Simulation summary

With GGA-PBEsol, we obtain for the thallium rubidium bismuth sulfide TlRbBi2S4 (C2) (remark: without LO-TO splitting) a highest Γ-point phonon frequency of 271 cm⁻¹. Calculations on orthorhombic YLaO3 (Pnma) (at 3 GPa) with r²SCAN (remark: without LO-TO splitting) yield a highest Γ-point phonon frequency of 623 cm⁻¹. With HSE, we obtain for Ga2Al2P3Sb (R3m) (on the lattice of Ga2Al2P3As) a computed minimum vertical band gap of 0.782 eV. With HSE, we obtain for Ti3TaSn2 (P-3m1) (remark: without LO-TO splitting) a highest Γ-point phonon frequency of 279 cm⁻¹. With LDA, we obtain for the calcium oxide CaO2 (C2/c) a formation energy of -2.41 eV/atom. In experiments on CaO2 (I4/mmm), the formation enthalpy is -652.7 kJ/mol (298 K). With GGA-PBEsol, we obtain for Sc2TeS (R-3m) (on the lattice of Y2TeS) (remark: doubtful) an intraband plasma frequency ωp (E ∥ c) of 0.740 eV and a ρ0λ along c of 280.1 10⁻¹⁶ Ω m². With HSE, we obtain for the sodium silver fluoride NaAgF6 (R-3m) (at 1.5 GPa) a lowest q = 0 optical phonon frequency ν_opt (minus sign if imaginary) of -51.49 cm⁻¹. With r²SCAN, we obtain for Hg2Zn3S5 (R3m) (+1% uniaxial strain along [11-20]) a lowest q = 0 optical phonon frequency ν_opt (minus sign if imaginary) of 21.76 cm⁻¹. With r²SCAN, we obtain for AlGa4PAs4 (R3m) (-2.25% biaxial strain in the (0001) plane, other dimensions held) an elastic strain energy of 14.36 meV atom⁻¹ and an average in-plane stress (tensile positive) of -4.829 GPa. Calculations on TiHf2Te3H6 (Cm) with PET-OMAD-S (machine-learned potential) yield a lowest q = 0 optical phonon frequency ν_opt (minus sign if imaginary) of 118.0 cm⁻¹. Calculations on the barium silver sulfide BaAg2S2 (I4/mmm) with GGA-PBEsol yield a lowest q = 0 optical phonon frequency ν_opt (minus sign if imaginary) of 46.86 cm⁻¹. With GGA-PBEsol, we obtain for Sn2Pb4SeSTe4 (Cm) an average nearest-neighbor distance around Se (CN = 6) of 3.029 Å and an average nearest-neighbor distance around S (CN = 6) of 2.962 Å. Calculations on Al3Ga3Te2SeS3 (P31m) with optB88-vdW yield a ΔH_mix relative to GaAlTeS (P3m1) and GaAlSeS (P3m1) of -1.353 meV atom⁻¹. Calculations on intermetallic Ta2TiCo9 (P-3m1) (+3% biaxial strain in the (0001) plane) with EAM (force field) yield an elastic strain energy of 23.18 meV atom⁻¹ and an average in-plane stress (tensile positive) of 9.345 GPa. With MEAM (force field), we obtain for B20 AlPd (+1% biaxial strain in the (001) plane) a lowest q = 0 optical phonon frequency ν_opt (minus sign if imaginary) of 87.88 cm⁻¹. Calculations on intermetallic Y2Ga (I4/mcm) with r²SCAN yield a formation energy of -0.47 eV/atom. With GGA-PBEsol, we obtain for the potassium gold sulfide KAuS (Pnma) an ε(0) of 7.7. Calculations on the zinc nitride ZnN6 (P2_1/c) (+2% biaxial strain in the (001) plane, other dimensions held) with rVV10 yield an elastic strain energy of 2.092 meV atom⁻¹ and an average in-plane stress (tensile positive) of 1.134 GPa. Calculations on SeTe2 (P1) (+0.5% biaxial strain in the (001) plane) with rVV10 yield a lowest q = 0 optical phonon frequency ν_opt (minus sign if imaginary) of 46.04 cm⁻¹. Calculations on chalcopyrite-type ZnGeP2 with GGA-PBEsol (remark: without LO-TO splitting) yield a highest Γ-point phonon frequency of 386 cm⁻¹. When it is measured, the highest zone-centre phonon is 399 cm⁻¹ (optical phonon spectroscopy). Calculations on the hafnium nitride Hf3N (P6_322) with LDA yield a formation energy of -1.18 eV/atom. Calculations on Zn2SeTe (P3m1) (at 2 GPa) with PET-MAD-S 1.6+D3(BJ) (machine-learned potential) yield a lowest q = 0 optical phonon frequency ν_opt (minus sign if imaginary) of 28.96 cm⁻¹. With GAM, we obtain for intermetallic CaAu4ZnIn (I-4m2) a formation energy of -0.24 eV/atom. With PET-OMat-S (machine-learned potential), we obtain for the indium aluminum nitride InAl2N3 (I-4m2) a lattice thermal conductivity at 300 K, averaged over x, y and z of 83.31 W/(m K), an in-plane (⊥ c) lattice thermal conductivity at 300 K of 101.6 W/(m K) and an orientation-averaged phonon thermal conductivity at 300 K for isotopically pure material of 83.81 W/(m K).